{"compound": "InScSiGeO7", "space_group": "P1, #1", "system": "neutral O vacancy (site 6 of 7), 33-atom cell", "method": "DFT-LDA", "calculated largest energy gap near the Fermi level [eV]": 1.944, "calculated electronic gap between occupied and empty levels [eV]": 1.944}
{"compound": "Ba3AlAs3", "space_group": "Cmce", "system": "K substituting for Ba (7-fold site), 1 in 12", "method": "GGA-PBEsol", "calculated largest energy gap near the Fermi level [eV]": 0.739, "calculated electronic gap between occupied and empty levels [eV]": 0.000}
{"compound": "KI", "space_group": "Fm-3m", "method": "PBE0@PBE", "calculated largest energy gap near the Fermi level [eV]": 5.540, "calculated electronic gap between occupied and empty levels [eV]": 5.540, "observed": "band gap = 6.1 eV"}
{"compound": "ordered Mg0.5Zn0.5O", "space_group": "P-4m2, #115", "system": "Ga on the Zn site, 1 in 8", "method": "GGA-PBE", "calculated largest energy gap near the Fermi level [eV]": 1.761, "calculated electronic gap between occupied and empty levels [eV]": 0.000, "observed": "Mg0.5Zn0.5O (alloy): band gap = 4.5 eV (film, metastable solid solution)"}
{"compound": "4H-silicon carbide", "system": "Al on the Si site (site 1 of 2), 1 in 16", "method": "r²SCAN+D3(BJ)", "calculated largest energy gap near the Fermi level [eV]": 2.415, "calculated electronic gap between occupied and empty levels [eV]": 0.000, "observed": "undoped SiC (4H, P63mc): band gap = 3.25 eV (indirect)"}
{"compound": "AlInO3", "space_group": "P63/mmc, #194", "system": "Ge on the Al site, 1 in 6", "method": "r²SCAN+D3(BJ)", "calculated largest energy gap near the Fermi level [eV]": 2.484, "calculated electronic gap between occupied and empty levels [eV]": 0.000}
{"compound": "half-Heusler PtTiGe", "space_group": "F-43m, #216", "system": "Ir on the Pt site, 1 in 8", "method": "GGA-PBE", "calculated largest energy gap near the Fermi level [eV]": 0.816, "calculated electronic gap between occupied and empty levels [eV]": 0.000}
{"compound": "beta-cristobalite silica", "space_group": "I-42d, #122", "system": "Ag on the Si site, 1 in 8", "method": "LAK", "calculated largest energy gap near the Fermi level [eV]": 4.005, "calculated electronic gap between occupied and empty levels [eV]": 0.783, "observed": "undoped SiO2 (amorphous): band gap = 9.1 eV"}
{"compound": "HfSSe", "system": "2D form", "method": "HSE06 hybrid DFT", "calculated largest energy gap near the Fermi level [eV]": 1.430, "calculated electronic gap between occupied and empty levels [eV]": 1.430}
{"compound": "PbPTe3", "system": "As on the P site in a sheet, 1 in 6", "method": "r2SCAN meta-GGA", "calculated largest energy gap near the Fermi level [eV]": 1.185, "calculated electronic gap between occupied and empty levels [eV]": 1.185}
{"compound": "cubic STO", "space_group": "Pm-3m, #221", "system": "Ta on the Ti site, 1 in 8", "method": "AM05", "calculated largest energy gap near the Fermi level [eV]": 2.024, "calculated electronic gap between occupied and empty levels [eV]": 0.000, "observed": "undoped SrTiO3 (Pm-3m): band gap = 3.2 eV (powder, photoelectrochemical photocurrent spectrum)"}
{"compound": "TeSe5", "space_group": "P1, #1", "method": "GGA-PBEsol", "calculated largest energy gap near the Fermi level [eV]": 0.261, "calculated electronic gap between occupied and empty levels [eV]": 0.261}
{"compound": "MnCdSe2", "space_group": "Cm, #8", "system": "neutral interstitial H atom, 32-atom cell", "method": "HSE06 hybrid DFT", "calculated largest energy gap near the Fermi level [eV]": 1.778, "calculated electronic gap between occupied and empty levels [eV]": 1.778, "M_tot per cell [Bohr magnetons]": 1, "max. atomic spin moment ms [Bohr magnetons]": 4.408}
{"compound": "Sb2SSeTe", "space_group": "R3m, #160", "system": "neutral Se antisite on the S site, 35-atom cell", "method": "DFT-LDA", "calculated largest energy gap near the Fermi level [eV]": 0.330, "calculated electronic gap between occupied and empty levels [eV]": 0.330}
{"compound": "GeSi5", "space_group": "Imm2, #44", "system": "neutral interstitial Si, 30-atom cell", "method": "GGA-PBEsol", "calculated largest energy gap near the Fermi level [eV]": 0.413, "calculated electronic gap between occupied and empty levels [eV]": 0.000}
{"compound": "ordered Sn0.5Ge0.5O2", "space_group": "Cmmm, #65", "system": "neutral Sn antisite on the Ge site, 24-atom cell", "method": "HSE06 hybrid DFT", "calculated largest energy gap near the Fermi level [eV]": 3.190, "calculated electronic gap between occupied and empty levels [eV]": 3.190}